Calculated properties

crystal & symmetry & system & functional & volume [Å³ per atom] & experiment \\
\hline
Si2C3 & Imm2 & - & GFN1-xTB (tight binding) & 10 & - \\
In$_5$CN$_4$ & I4/m & (110) plane strained biaxially by +0.75% & PBEsol & 13 & - \\
hexagonal palladium monotelluride & - & - & rSCAN & 22 & volume = 21.17 Å³/atom (diffraction) \\
WZn$_7$ intermetallic & I4/mmm & - & PET-OMat-S (machine-learned potential) & 15 & - \\